Computed values

DFT-r2SCAN gives Bi₂OS₂ [Cmc2₁, orthorhombic] a formation energy of -0.72 eV per atom.

DFT (LDA) predicts that AgCd₂GaSe₄ [I-4, tetragonal] (remark: doubtful: the gap is so narrow that the bands may be crossed or inverted) has a calculated band gap of 0.08 eV. Experimentally, AgCd2GaSe4 (phase not stated) has a band gap of 1.7 eV (293 K, approximate value).

PET-MAD-S 1.6 (machine-learned potential) gives In₃Ga₂AlP₆ [P3m1, trigonal] a shear modulus (Hill average) of 38.21 GPa, a Young's modulus (Hill average) of 97.40 GPa, an elastic constant C11 of 125.3 GPa, an elastic constant C12 of 50.93 GPa, an elastic constant C13 of 34.64 GPa and an elastic constant C33 of 158.0 GPa.

DFT-HSE06 predicts that Ta₂PtTi₃ [R-3m, rhombohedral] has a formation energy of -0.41 eV per atom.

SCAN gives Au₄AgIn [C2/m, monoclinic] (-1.6% uniaxial strain along [001]) a density of states within about 0.2 eV of the Fermi level of 0.288 states/eV per atom.

DFT-r2SCAN predicts that MgAuIn [F-43m, cubic] has a lowest optical phonon at the zone centre (negative if imaginary) of 127.4 cm⁻¹.

TPSSh gives Na2InGaSe4 [I-42m] a volume of 29.1 Å³ per atom.

DFT-PBEsol predicts that Ba2P2O7 [C2/m] (remark: without LO-TO splitting) has a highest zone-center phonon frequency of 1061 cm⁻¹.

DD-r²SCANH predicts that wurtzite-derived Mg₂PN₃ (+2% biaxial strain in the (100) plane) has a calculated smallest direct gap of 6.742 eV.

r²SCAN+D3(BJ) gives H2AlI5 [P1] a volume of 35.1 Å³ per atom.

DFT-PBEsol predicts that Ru₃P₂ [P-3m1, trigonal] (remark: without LO-TO splitting) has a highest zone-center phonon frequency of 417 cm⁻¹.

r²SCAN+D3(BJ)-ATM gives CuAlS₂ (copper aluminium disulphide) [P6₃/mmc, hexagonal] (+2.4% uniaxial strain along [11-20], other dimensions held) a static dielectric constant of 9.3. Experiment gives unstrained CuAlS2 (I-42d) a static permittivity of 7.

DFT-HSE06 gives In₂Ga₅Sb₄As₃ [Cm, monoclinic] a volume of 27.8 Å³ per atom.

GW (G0W0@HSE06) gives In₂Al₃N₅ [R3m, rhombohedral] (at 15 GPa) a calculated smallest direct gap of 2.744 eV.

DFT-PBEsol predicts that Y₃IrCu₂Al₃ [P-62m, hexagonal] has a bulk modulus of 99 GPa.

PBEsol+DMFT gives FeRuRh₁₀ [C2/m, monoclinic] (remark: not the ground state) a largest lasting moment of a d shell in the paramagnet of 2.517 μB and a largest instantaneous moment of a d shell of 2.811 μB.